DFT results

Formula, Symmetry, measured, Method, Formation energy per atom [eV per atom]
GeS2, P3121, "GeS2 (P21/c): formation enthalpy = -125 kJ/mol (at 298 K, by fluorine bomb calorimetry)", r2SCAN meta-GGA, -0.3
monoclinic LaNb₃Ga₂B₄, P2/c, -, r2SCAN meta-GGA, -0.8